Calculated properties

## Hg2CuTi-type Mn2CuSi
OFR2 results
remark: doubtful: the cells may be in different spin or electronic states, so their differences needn't come from the stated change
DOS within ~0.2 eV of EF: 0.872 states/eV per atom
mean Fermi speed: 2.119 10⁵ m/s
spin polarization near the Fermi level: 19.83 %
largest on-site spin moment: 2.605 μ_B

## Hf2Nb2B3 (No. 12), under biaxial strain of +1% in the (001) plane
PBEsol results
DOS within ~0.2 eV of EF: 0.473 states/eV per atom
strain energy Es: 2.551 meV atom⁻¹
mean in-plane normal stress in the tension-positive convention: 3.115 GPa

## MnFePtNi (No. 99), P = 6 GPa
rSCAN results
remark: not the ground state
DOS within ~0.2 eV of EF: 0.773 states/eV per atom
mean Fermi speed: 3.011 10⁵ m/s
spin polarization near the Fermi level: -65.17 %
largest on-site spin moment: 3.788 μ_B

## AgInSn (No. 12)
TM results
DOS within ~0.2 eV of EF: 0.447 states/eV per atom

## IrCu2Al4 (No. 65)
MS2 results
DOS within ~0.2 eV of EF: 0.245 states/eV per atom

## Ti3W (No. 71)
TPSS results
DOS within ~0.2 eV of EF: 1.366 states/eV per atom
mean Fermi speed: 2.649 10⁵ m/s

## Ti5In4Ge (No. 123)
OFR2 results
DOS within ~0.2 eV of EF: 0.721 states/eV per atom

## L12 TiPd3, -3.6% uniaxial strain parallel to [111]
rMS-RPBEl results
DOS within ~0.2 eV of EF: 0.401 states/eV per atom
mean Fermi speed: 2.534 10⁵ m/s
strain energy Es: 19.61 meV atom⁻¹
σ (uniaxial, tension positive): -11.99 GPa

## BaIrPb (P4/nmm), at 4 GPa
PBEsol+SOC results
DOS within ~0.2 eV of EF: 0.746 states/eV per atom

## URh2Si2 (No. 129)
HSE06 results
DOS within ~0.2 eV of EF: 0.337 states/eV per atom
spin polarization near the Fermi level: -19.83 %
largest on-site spin moment: 2.051 μ_B
expt.: URh2Si2 (I4/mmm): ordered moment 1.96 μB (for U, at 4.2 K, by neutron diffraction, on a polycrystal)

## Sr3BiO6 (No. 148)
LDA results
remark: doubtful: the average over energy may be far from the value at the Fermi level itself, and can even change the other way
DOS within ~0.2 eV of EF: 1.140 states/eV per atom

## HfNbS4 (No. 10)
optB88-vdW results
DOS within ~0.2 eV of EF: 0.429 states/eV per atom

## RuCoCu2Al2 (No. 42)
HSEsol results
DOS within ~0.2 eV of EF: 0.158 states/eV per atom
spin polarization near the Fermi level: 15.65 %
largest on-site spin moment: 2.145 μ_B

## A15 Nb3Al (No. 223), -1.5% uniaxial strain parallel to [001]
PBEsol results
DOS within ~0.2 eV of EF: 1.446 states/eV per atom
strain energy Es: 1.525 meV atom⁻¹
σ (uniaxial, tension positive): -2.580 GPa

## Nb3Ta2Mo2 (R-3m)
r²SCAN+SOC results
DOS within ~0.2 eV of EF: 0.947 states/eV per atom

## V2C (No. 164)
AM05 results
DOS within ~0.2 eV of EF: 0.493 states/eV per atom

## Pd2Pt4Ge3 (No. 38), +1% uniaxial strain parallel to [010]
PBEsol results
DOS within ~0.2 eV of EF: 0.223 states/eV per atom
strain energy Es: 0.433 meV atom⁻¹
σ (uniaxial, tension positive): 0.811 GPa

## Ni5Si (C2/m), on the lattice of Cu5Si
WC results
DOS within ~0.2 eV of EF: 1.305 states/eV per atom
spin polarization near the Fermi level: -38.43 %
largest on-site spin moment: 0.276 μ_B

## RhAg2Cu3 (No. 156)
TPSS results
DOS within ~0.2 eV of EF: 0.636 states/eV per atom

## ErV2 (No. 191)
HSE06 results
remark: doubtful
DOS within ~0.2 eV of EF: 0.532 states/eV per atom

## SrYMg4Pt2 (No. 38), -2% uniaxial strain parallel to [100]
PBEsol results
DOS within ~0.2 eV of EF: 0.595 states/eV per atom
strain energy Es: 1.691 meV atom⁻¹
σ (uniaxial, tension positive): -1.206 GPa

## MgRh6Pt (C2/m), at 5 GPa
r2SCAN results
DOS within ~0.2 eV of EF: 1.079 states/eV per atom

## Sc2ZnSb4 (No. 115), +1.6% (001) biaxial strain, out-of-plane dimension fixed
PBEsol results
remark: doubtful: the k-mesh, or the interpolation on it, may be too coarse
DOS within ~0.2 eV of EF: 0.345 states/eV per atom

## V2CAs2 (R-3m), +1.5% biaxial strain in the (0001) plane
N12 results
remark: doubtful: the average over energy may be far from the value at the Fermi level itself, and can even change the other way
DOS within ~0.2 eV of EF: 0.645 states/eV per atom